Cs6AlSb3 (P21/m): theory against experiment

Volume: expt.: 44.02 Å³/atom (diffraction) | calculated: HSE 45.82 Å³/atom; r2SCAN+rVV10 43.52 Å³/atom; PET-OMat-S (machine-learned potential) 46.85 Å³/atom; GGA-PBEsol 42.91 Å³/atom; r²SCAN 45.38 Å³/atom